Calculated properties

## WSCl$_{4}$ [P$\bar{1}$]
r²SCAN+D4 results
volume: 26.4 Å³ per atom
lab value: volume = 26.27 Å³/atom (diffraction)

## BaGeF$_{6}$ [R$\bar{3}$m]
r²SCAN, fully quasi-harmonic results
direction-averaged CLTE at 300 K (full QHA with r2SCAN): 23.6 10⁻⁶/K

## calcite-type ScBO$_{3}$
r2SCAN meta-GGA results
high-frequency dielectric constant: 3.63
minimum optical vibrational frequency: 188 cm^-1
highest phonon frequency at Γ with the non-analytical term correction: 1383 cm^-1
inverse effective dielectric constant (1/ε$_{∞}$ − 1/ε_0): 0.200

## MgNbPt intermetallic [F$\bar{4}$3m]
r2SCAN meta-GGA results
E$_{f}$: -0.34 eV per atom

## thallium antimonide (TlSb) [Fm$\bar{3}$m]
r2SCAN meta-GGA results
E$_{f}$: 0.17 eV per atom

## NaSnCl3 [Pna21]
r²SCAN, of the electrons alone, at long wavelengths results
optical anisotropy Δn: 0.054
refraction index: 1.905

## BaTh3P4 [#221]
DFT (PBEsol) results
E$_{f}$: -1.34 eV per atom

## TlSbO$_{3}$ [Fd$\bar{3}$m]
r2SCAN meta-GGA results
hole effective mass in the heaviest direction: 2.46 m_e
splitting between the top two valence bands at the VBM: 0.27 eV
closest approach in energy of the next band to the lowest conduction band in the vicinity of the CBM: 0.71 eV
minimum splitting between the top two valence bands near the VBM: 0.00 eV
energy separation between the CBM and the opposite-spin conduction band edge: 0.00 eV
energy separation between the VBM and the opposite-spin valence band edge: 0.00 eV